compound & symmetry & case & functional & remark & result & expt. \\
\hline
P42/nmc ZrO2 containing 12.5 cation% Al, 6.25 cation% Ti and compensating vacancies on 3.12% of O sites & - & no applied stress, one SQS realization with cell contents Zr26Al4Ti2O62 & DFT-PBEsol & not checked against measurements; the tetragonal cell is distorted, and is tetragonal only on average & calculated band gap E_g (counting any defect levels) 3.20 eV & - \\
monoclinic zirconia & P21/c & - & RPBE//rev-vdW-DF2 & on a k-mesh that can miss the band edges & calculated band gap E_g 3.69 eV & band gap = 5.5 eV \\
anatase-phase TiO2 & - & (100) epilayer, biaxial strain +2%, SG Imma & HSE06 on r2SCAN+rVV10 geometries & not checked against measurements & calculated band gap E_g 3.73 eV & - \\
tetragonal P42/nmc HfO2 with In substituting 12.5% of the cation sites and charge-compensating vacancies on 3.12% of the O sites & - & no applied stress, one SQS realization with cell contents Hf28In4O62 & HSE06 on r2SCAN+rVV10 geometries & not checked against measurements; the tetragonal cell is distorted, and is tetragonal only on average & calculated band gap E_g (counting any defect levels) 5.16 eV & - \\
indium- and tantalum-codoped HfO2, space group Pbcn (No. 60), cation-site fractions 6.25% In and 6.25% Ta & - & no applied stress, one SQS realization with cell contents Hf28In2Ta2O64 & HSE06 on r2SCAN+rVV10 geometries & not checked against measurements & calculated band gap E_g (counting any defect levels) 5.89 eV & - \\
AbA-BcB-CaC-BcB stacked 4L WSe2 & - & stacking notation starts at the bottom, capitals mark anions & r2SCAN+rVV10 & not checked against measurements & calculated band gap E_g 1.29 eV & - \\
aluminum-doped tetragonal HfO2 (P42/nmc) with a dopant cation fraction of 6.25%, compensating oxygen vacancies at a site fraction of 1.56% and the dopants filling neighboring cation planes one by one along the polar phase's c direction & - & variable-cell relaxation to zero stress, Hf30Al2O63 supercell & DFT-HSE06 & not checked against measurements; the tetragonal cell is distorted, and is tetragonal only on average & calculated band gap E_g (counting any defect levels) 5.99 eV & - \\
co-substituted antipolar Pbca-ZrO2 with Gd at a cation fraction of 6.25% and F at an anion fraction of 3.12% & - & no applied stress, one SQS realization with cell contents Zr30Gd2O62F2 & HSE06 on r2SCAN+rVV10 geometries & not checked against measurements; 4f levels left out & calculated band gap E_g (counting any defect levels) 5.45 eV & - \\
P21/c HfO2 with 3.12% of the cations replaced by Mg, charge-balanced by O vacancies at 1.56% site concentration & - & lattice-matched to the polar phase's (001) plane under -2% biaxial strain, own minimum-energy orientation, cation disorder from a single Hf31MgO63 SQS & DFT-PBEsol & not checked against measurements & calculated band gap E_g (counting any defect levels) 3.99 eV & - \\
O-deficient, N-doped monoclinic HfO2 (P21/c), 3.12% of anion sites holding N and 1.56% of O sites empty for charge neutrality & - & coherent with the polar phase's (111) plane at +2% biaxial strain, in its own energetically preferred orientation, Hf32O61N2 simulation cell & HSE06 on r2SCAN+rVV10 geometries & not checked against measurements & calculated band gap E_g (counting any defect levels) 4.77 eV & - \\
Mg/Ti co-substituted wurtzite GaN with cation-site fractions of 8.33% Mg and 8.33% Ti & - & (0001) film, +2% epitaxial strain, one Ga40Mg4Ti4N48 SQS supercell & HSE06 on r2SCAN+rVV10 geometries & this method missed its lab check & calculated band gap E_g (counting any defect levels) 3.01 eV & - \\
SnS2 on GaS (antiparallel heterobilayer, AbbA BaC stacking) & - & bottom-up stacking notation, uppercase anions, strained into a commensurate 1×1 cell & rev-vdW-DF2 & not checked against measurements & calculated band gap E_g 0.92 eV & - \\
layered hexagonal (held flat) GaN with Mg on 12.5% of the cation sites and Zr on 12.5% of the cation sites & - & stress-free, one quasi-random Ga36Mg6Zr6N48 cell & DFT-PBEsol & the same calculation in HSE06 missed its lab check & calculated band gap E_g (counting any defect levels) 1.31 eV & - \\
α-PbO2-structured TiO2 with 2 Ti replaced by In and 2 O replaced by F in a cell of 8 formula units & - & most stable ordering identified (P-1), optimized at zero stress & HSE06 on r2SCAN+rVV10 geometries & not checked against measurements; the α-PbO2-type cell's phonons weren't tested & calculated band gap E_g 4.61 eV & - \\
tetragonal (P42/nmc) HfO2 with Sn on 6.25% of the cation sites and uncompensated vacancies on 3.12% of the O sites & - & stress-free, one quasi-random Hf30Sn2O62 cell & HSE06 on r2SCAN+rVV10 geometries & not checked against measurements & calculated band gap E_g (counting any defect levels) 3.98 eV & - \\
P21/c ZrO2 with 18.8% of the cations replaced by Dy, charge-balanced by O vacancies at 4.69% site concentration & - & no applied stress, one SQS realization with cell contents Zr26Dy6O61 & DFT-PBEsol & not checked against measurements; 4f levels left out & calculated band gap E_g (counting any defect levels) 3.60 eV & - \\